First-principles data

Within DFT-PBEsol, PbSi$_{4}$C$_{5}$ [I-4] is found to have a static dielectric constant κ of 12.6.

ZnSnO$_{3}$ [R32] (started as R32) was studied in DFT-PBEsol (remark: doubtful), where its static dielectric constant κ equals 14.9.

Within DFT-PBEsol, CdZnGa4O8 [F-43m] is found to have a static dielectric constant κ of 11.6.

spinel Y$_{2}$CdS$_{4}$ [Fd-3m] was studied in DFT (r2SCAN), where its static dielectric constant κ equals 13.0.

Within DFT (LDA), LaOCl [P4/nmm] is found to have a static dielectric constant κ of 14.2. When LaOCl (P4/nmm) is measured, the static permittivity is 10.8 (nanostructure, along c).

rock-salt AgCl [Fm-3m] (+3% biaxial strain in the (110) plane) was studied in DFT-PBEsol, where its static dielectric constant κ equals 15.0. Measurements on unstrained AgCl (rock salt (B1), Fm-3m) find a static permittivity of 12.3 (at 1 MHz).

InAlO$_{3}$ [R3m] (-2% biaxial strain in the (11-20) plane) was studied in DFT-PBEsol, where its static dielectric constant κ equals 9.9.

Within DFT-PBEsol, ScHf$_{2}$TaO$_{8}$ [I-4] (+3% biaxial strain in the (001) plane) is found to have a static dielectric constant κ of 80.8.

Li$_{2}$TaSbO$_{6}$ [R3] (+1.5% shear strain between [0001] and [11-20]) was studied in DFT-PBEsol, where its static dielectric constant κ equals 23.4.

rock-salt MgS [Fm-3m] was studied in PBE+D3, where its static dielectric constant κ equals 15.1. As measured, MgS (Fm-3m) has a static permittivity of 11 (rock salt).

KLaSn$_{2}$O$_{6}$ [Amm2] (on the lattice of KLaTi2O6) was studied in DFT-PBEsol, where its static dielectric constant κ equals 20.5.

Within DFT-PBE, ScBN$_{2}$ [P3m1] is found to have a static dielectric constant κ of 254.8.